orthorhombic MgCdSeS in Pmm2 (-2.25% biaxial strain in the (001) plane, other dimensions held) was studied in r2SCAN+D4, where its computed band gap equals 1.28 eV.
Within DFT (PBEsol), CdHg2Zn2S5 in R3m is found to have a computed band gap of 0.43 eV.
CsKLi2ZrSe4 in P2 was studied in r2SCAN+SOC, where its computed band gap equals 2.86 eV.
When unstrained SiC (4H, P63mc) is measured, the band gap is 3.2 eV (298 K). 4H-SiC in P63mc (+0.8% uniaxial strain along [11-20]) was studied in hybrid DFT (HSE06), where its computed band gap equals 3.15 eV.
Within HISS+SOC, tetragonal TaPt$_2$ in I4/mmm is found to have a computed band gap of 0.00 eV.
In experiments on Si3N4 (P31c), the optical gap is 5.6 eV (powder, diffuse reflectance edge). alpha-Si$_3$N$_4$ was studied in DD-PBE0, where its computed band gap equals 6.89 eV.
Within hybrid DFT (HSE06), orthorhombic MgCd$_2$ZnO$_4$ in Amm2 is found to have a computed band gap of 1.91 eV.
Within hybrid DFT (HSE06), trigonal CsLuCdBr$_6$ in P312 is found to have a computed band gap of 4.60 eV.
Within hybrid DFT (HSE06), tetragonal HgZnSi$_2$P$_4$ in I$\bar{4}$ is found to have a computed band gap of 2.25 eV.
rhombohedral Sn$_2$AsS in R$\bar{3}$m was studied in HISS, where its computed band gap equals 0.00 eV.
Within LDA+SOC, tetragonal Cd$_2$GeSiN$_4$ in I$\bar{4}$ is found to have a computed band gap of 1.37 eV.
rhombohedral PtNi$_2$Si$_4$ in R$\bar{3}$m (at 6 GPa) was studied in hybrid DFT (HSE06), where its computed band gap equals 0.00 eV.
Within DFT (PBEsol), tetragonal AlZr$_3$Ti$_2$ in P4/mmm is found to have a computed band gap of 0.00 eV.
Within GW (G₀W₀@r2SCAN), tetragonal BeCdO$_2$ in I$\bar{4}$2d (at 3 GPa) is found to have a computed band gap of 3.18 eV.
Within DFT (PBEsol), tetragonal BaAg$_2$P$_2$ in I4/mmm is found to have a computed band gap of 0.00 eV.
Within HSE12s, rhombohedral RbNaLiP in R3m (on the lattice of RbNaLiAs) is found to have a computed band gap of 0.61 eV.
When AlN (F-43m) is measured, the band gap is 5.34 eV (zincblende). Within GW (G₀W₀@r2SCAN), cubic AlN in F$\bar{4}$3m is found to have a computed band gap of 5.03 eV.
When unstrained MgTe (phase not stated) is measured, the band gap is 3.6 eV. Within hybrid DFT (HSE06), B8 MgTe (+0.5% biaxial strain in the (0001) plane) is found to have a computed band gap of 1.42 eV.
Within HSE12s, Ba2PdO4 in Cmmm is found to have a computed band gap of 2.00 eV.
orthorhombic PrNiB$_2$ in Amm2 (on the lattice of PrNiC2) was studied in hybrid DFT (HSE06), where its computed band gap equals 0.00 eV.
Within r2SCAN+D3(BJ), cubic perovskite CsCaBr3 in Pm-3m (+1% uniaxial strain along [001]) is found to have a computed band gap of 5.22 eV.
CaRuCuSi2 in I-4m2 was studied in SCAN, where its computed band gap equals 0.00 eV.
Within HISS, trigonal AlB$_2$P$_2$Sb in P3m1 is found to have a computed band gap of 1.27 eV.
Within hybrid DFT (HSE06), cubic Cu$_3$NiAl$_8$ in Pm$\bar{3}$m (on the lattice of NiPt3Al8) is found to have a computed band gap of 0.00 eV.